Computed values

Q: What does PET-OMat-S (machine-learned potential) give for thortveitite-type Mn2V2O7 (remark: not the ground state)?
A: The bulk modulus B0 is 97 GPa.

Task: estimate the PET-OMat-S (machine-learned potential) result for tetragonal FeNi2 (I4/mmm, no. 139).
Answer: bulk modulus B0 164 GPa

Task: estimate the MACE-MPA-0 (machine-learned potential) result for rhombohedral LiGaAsI (R3m, no. 160).
Answer: bulk modulus B0 31 GPa

Q: What does GGA-PBEsol give for Y2ZnS4 (Fd-3m)?
A: The bulk modulus B0 is 73 GPa.

Q: What does PET-OMat-S (machine-learned potential) give for TiRhCoAl (P4mm)?
A: The bulk modulus B0 is 172 GPa.

Q: What does SevenNet-0 (machine-learned potential) give for trigonal CdMg4ZnSe6 (P3m1, no. 156)?
A: The bulk modulus B0 is 47 GPa.

Task: estimate the PET-OMAD-S+D3(BJ) (machine-learned potential) result for rhombohedral Sb2STe2 (R3m, no. 160).
Answer: bulk modulus B0 49 GPa

Task: estimate the GGA-PBEsol result for monoclinic ordered InP0.75As0.25 (Cm, no. 8).
Answer: bulk modulus B0 65 GPa

Q: What does GGA-PBEsol give for monoclinic HfTiSn2S8 (C2/m, no. 12)?
A: The bulk modulus B0 is 42 GPa.

Task: estimate the MACE-MPA-0 (machine-learned potential) result for orthorhombic In4Ga2Al2SbAs7 (Amm2, no. 38).
Answer: bulk modulus B0 56 GPa

Task: estimate the PET-OMat-S (machine-learned potential) result for tetragonal ordered In0.875Al0.125N (P-42m, no. 111).
Answer: bulk modulus B0 127 GPa

Task: estimate the GGA-PBEsol result for tetragonal ordered Hf0.5Ti0.5C (P4/mmm, no. 123).
Answer: bulk modulus B0 249 GPa

Task: estimate the SevenNet-l3i5+D3(BJ) (machine-learned potential) result for rhombohedral CdGeCl6 (R3, no. 146).
Answer: bulk modulus B0 14 GPa

Task: estimate the GGA-PBEsol result for orthorhombic Na3P (Immm, no. 71).
Answer: bulk modulus B0 29 GPa
Experiment gives Na3P (hexagonal Na3As-type, P63/mmc) a bulk modulus of 26.5 GPa (powder, 300 K, XRD pressure-volume data).

Task: estimate the r²SCAN result for hexagonal Zr12MnNiTe4 (P-62m, no. 189).
Answer: bulk modulus B0 120 GPa

Q: What does PBE+D3(BJ) give for cubic SnS2 (Fd-3m, no. 227)?
A: The bulk modulus B0 is 42 GPa.
In the lab, SnS2 (P-3m1) shows a bulk modulus of 27.9 GPa.

Q: What does PET-OMat-S (machine-learned potential) give for fcc Cu?
A: The bulk modulus B0 is 145 GPa.
In the lab, it shows a bulk modulus of 140 GPa (cold-drawn).

Task: estimate the PET-OMat-S (machine-learned potential) result for ScAl2InN4 (Cm).
Answer: bulk modulus B0 149 GPa

Q: What does MACE-MPA-0 (machine-learned potential) give for rhombohedral Cd2SnGeO6 (R3, no. 146)?
A: The bulk modulus B0 is 153 GPa.

Q: What does PET-OMAD-S (machine-learned potential) give for rhombohedral Ga5N2P2As (R3m, no. 160)?
A: The bulk modulus B0 is 96 GPa.

Q: What does GGA-PBEsol give for BaSrC4N4S4 (C2)?
A: The bulk modulus B0 is 22 GPa.

Task: estimate the r²SCAN result for orthorhombic InGaPAs (Pmm2, no. 25).
Answer: bulk modulus B0 70 GPa

Task: estimate the SevenNet-0 (machine-learned potential) result for MgZnCd4O6 (Cm).
Answer: bulk modulus B0 100 GPa

Task: estimate the MACE-MPA-0 (machine-learned potential) result for orthorhombic Ba2SrZr2SnO9 (Cmmm, no. 65).
Answer: bulk modulus B0 144 GPa

Q: What does PET-OMat-S (machine-learned potential) give for triclinic Cd6ZnHgSe8 (P1, no. 1)?
A: The bulk modulus B0 is 46 GPa.

Task: estimate the SevenNet-0 (machine-learned potential) result for orthorhombic TaNbWP3 (Amm2, no. 38).
Answer: bulk modulus B0 198 GPa

Q: What does MACE-MPA-0 (machine-learned potential) give for cubic ordered Sc0.75Al0.25N (Pm-3m, no. 221)?
A: The bulk modulus B0 is 216 GPa.

Q: What does PET-MAD-S 1.6 (machine-learned potential) give for monoclinic Cd2MgZnS3Te (Pm, no. 6)?
A: The bulk modulus B0 is 55 GPa.

Q: What does Stillinger-Weber (force field) give for Hg2ZnSeTe2 (Imm2)?
A: The bulk modulus B0 is 49 GPa.

Q: What does PET-OMAD-S (machine-learned potential) give for trigonal In2GaTe2Se (P3m1, no. 156)?
A: The bulk modulus B0 is 47 GPa.

Task: estimate the PET-MAD-S 1.6+D3(BJ) (machine-learned potential) result for rhombohedral Ga2ScAlSe6 (R3, no. 146).
Answer: bulk modulus B0 75 GPa

Task: estimate the GGA-PBEsol result for monoclinic LiAsSe2 (C2/m, no. 12).
Answer: bulk modulus B0 30 GPa